Simulation summary

At the PET-OMat-S (machine-learned potential) level, WMoRuCo5 [P1] shows an atomic volume of 12 Å3/atom.
According to r2SCAN, BaMnCO3F2 [P63/m] (no spin) has an atomic volume of 12 Å3/atom. As measured, BaMnCO3F2 (P63/m) has a volume of 12.95 Å³/atom (diffraction).
At the LAK level, TaZrTi₂O₈ [P422, tetragonal] shows an atomic volume of 11 Å3/atom.
According to MACE-MPA-0 (machine-learned potential), yttrium diselenide (YSe₂) [P4₂/mnm, tetragonal] has an atomic volume of 32 Å3/atom.